strontium ruthenium tin oxide (SrRu2SnO6) (space group Fm-3m, no. 225) by PBEsol → volume 12 A^3/atom
sodium copper scandium telluride (NaCuSc2Te4) (space group P4/mmm, no. 123) by r²SCAN → density of electronic states g(E) within roughly 0.2 eV on either side of the Fermi level 0.245 states/eV per atom
V2InSbO6 (space group P1) by PBE+U → magnetic moment per atom 0.0 μB/atom
Sn7GeO8 (space group Cm, no. 8) by LDA (remark: doubtful: it relaxed to a cell whose proportions differ from the given one's by over 8%) → hole conductivity effective mass (directional harmonic mean) 0.914 m0
PbLi2NAs (space group P4/mmm, no. 123), +1% (001) biaxial strain by LDA → volume 16 A^3/atom
kappa-AlFe3C, uniaxial strain ε = +0.75% along [001] by PET-OMat-S (machine-learned potential) → strain energy 0.717 meV atom⁻¹, axial stress under uniaxial loading (tensile positive) 2.957 GPa
WZ GaAs by PBE → formation enthalpy -0.3 eV/atom; vs expt.: GaAs (F-43m): formation enthalpy = -17 kcal/mol (298 K)
In2Mn5C3 (space group R-3m) by PBE → formation enthalpy 0.0 eV/atom
scandium gallium nitride (ScGaN2) (space group P4/mmm, no. 123), cell parameters taken from ScAlN2 by PBEsol (remark: without LO-TO splitting) → highest phonon wavenumber at q = 0 (without LO–TO splitting) 606 1/cm
rutile FeF2 (space group P42/mnm) by PBE → shear modulus (VRH average) 31.64 GPa, E_VRH 85.51 GPa, highest spin moment of any atom 3.313 μ_B, Voigt-Reuss-Hill Poisson ratio ν_VRH 0.351, vL (polycrystal) 5.760 km/s; vs expt.: ordered moment = 3.93 μB (rutile, single crystal, for Fe, high-energy nonresonant magnetic x-ray diffraction)
Cu2Mn2PAs (space group P4mm) by r²SCAN → density of electronic states g(E) within roughly 0.2 eV on either side of the Fermi level 0.207 states/eV per atom, highest spin moment of any atom 3.464 μ_B
GeSi3O8 (space group P3, no. 143), under an applied pressure of 1.5 GPa by PBEsol → volume 16 A^3/atom